| Formula | Symmetry | Case | Theory | Remark | Result | expt. |
|---|---|---|---|---|---|---|
| tetragonal Nb<sub>4</sub>Ru<sub>8</sub>TaTi<sub>3</sub> | No. 99 | - | PET-OMat-S (machine-learned potential) | - | incompressibility 216 GPa | - |
| PbSe<sub>2</sub>Zn | - | isolated sheet | PBE0@PBE | - | computed minimum direct energy gap 2.691 eV | - |
| rhombohedral Al<sub>4</sub>As<sub>3</sub>Sb | No. 160 | +1.2% biaxial strain in the (10-10) plane | PBE | - | reciprocal of the direction-averaged inverse hole effective mass 0.250 m_0 | - |
| orthorhombic Si<sub>4</sub>VW | No. 65 | +1% uniaxial strain along [100], other dimensions held | r2SCAN | - | N(E) within ~0.2 eV of E<sub>F</sub> 0.308 states/eV per atom; strain-induced change in total energy 1.810 meV atom⁻¹; uniaxial stress σ (positive in tension) 4.463 GPa | - |
| monoclinic Hg<sub>8</sub>S<sub>2</sub>Se<sub>3</sub>Te<sub>3</sub> | No. 6 | - | PET-MAD-S 1.6 (machine-learned potential) | - | formation energy -0.21 eV atom⁻¹ | - |
| trigonal N<sub>2</sub>ScY | No. 156 | - | PBE | - | electron effective mass 0.74 m_0 | - |
| orthorhombic Cr<sub>2</sub>HfW<sub>2</sub>Zr | No. 44 | +0.8% uniaxial strain along [010] | SevenNet-0 (machine-learned potential) | - | strain-induced change in total energy 0.530 meV atom⁻¹; uniaxial stress σ (positive in tension) 1.252 GPa | - |
| FeSi-type RuSi | No. 198 | +2% biaxial strain in the (001) plane | PBEsol | without LO-TO splitting | highest optical phonon frequency at Γ 442 cm-1 | - |
| monoclinic Al<sub>5</sub>As<sub>2</sub>PSb<sub>2</sub> | No. 8 | +1.2% uniaxial strain along [001] | PBE | - | unit-cell edge length a 13.77 Å; lattice constant b 4.150 Å; c lattice constant 10.31 Å; calculated density 3.635 g/cm3; mean distance to the closest neighbouring atom 2.496 Å; minimum first-shell distance around Sb 2.645 Å | - |
| orthorhombic I<sub>4</sub>LaLi | No. 26 | - | LDA | - | electron effective mass 1.66 m_0 | - |
| monoclinic CrLiS<sub>2</sub> | No. 12 | +1.6% biaxial strain in the (001) plane | PBEsol | - | mean atomic volume 15.3 Å3/atom | unstrained CrLiS2 (P-3m1): volume 15.57 Å³/atom (diffraction) |
| HfSiC2 | P63mc | - | WC | - | electron effective mass 0.30 m_0 | - |